DFT results

| Compound | Space group | Case | lab value | Functional | Remark | Result |
|---|---|---|---|---|---|---|
| tetragonal SnPbTe₂ | P4/nmm | - | - | GGA-PBEsol | - | min. optical phonon freq. at Γ (imag. as negative) 15.53 cm⁻¹ |
| NbWS₄ | - | 2D slab | - | GGA-PBEsol | - | length of lattice vector a 3.233 Å; b 5.614 Å; mean distance to the closest neighbouring atom 2.411 Å; height difference Δz between the highest and lowest atoms 3.130 Å |
| monoclinic Ge₂STe | Pm | (001) in-plane biaxial strain of +1.6% | - | DFT-LDA | - | E_strain 4.088 meV per atom; mean in-plane normal stress in the tension-positive convention 1.703 GPa |
| WMoS₂Te₂ | - | 2D slab, in-plane εxx = εyy = +1.2% | - | r²SCAN | - | ionization potential (IP) 5.29 eV |
| orthorhombic NiSi | Pnma | (001) in-plane biaxial strain of +0.5% | - | GGA-PBEsol | - | distance from Si to its farthest first-shell neighbor 2.676 Å; lattice strain Δd/d0 of the (001) planes -0.523 % |
| GeSSe | - | 2D slab, in-plane εxx = εyy = +2% | - | HSE | doubtful | electron affinity χ 5.87 eV |
| spinel Sn3N4 | Fd-3m | - | band gap 1.6 eV (powder, soft X-ray absorption and emission spectroscopy) | HSE06@PBE | - | calculated energy band gap 1.21 eV |
| orthorhombic PbGeO₂ | Cmc2₁ | - | - | HSE06@PBE | - | calculated minimum direct band gap 2.562 eV |
| NbS₂ | - | 2D slab | - | GGA-PBE | without LO-TO splitting | maximum zone-center phonon frequency (no LO-TO splitting) 375 cm⁻¹ |
| cubic Ni₄Ti₃Al | Im-3m | - | - | GGA-PBEsol | - | volume 12.8 Å3/atom |
| lanarkite (Pb₂SO₅) | - | (001) in-plane biaxial strain of -1% | - | r²SCAN | - | E_strain 1.300 meV per atom; mean in-plane normal stress in the tension-positive convention -1.069 GPa |
| orthorhombic ZrTi₃O₈ | C222 | +3% strain along [001], no Poisson relaxation | - | GFN1-xTB (tight binding) | doubtful | electron effective mass 1.38 mₑ |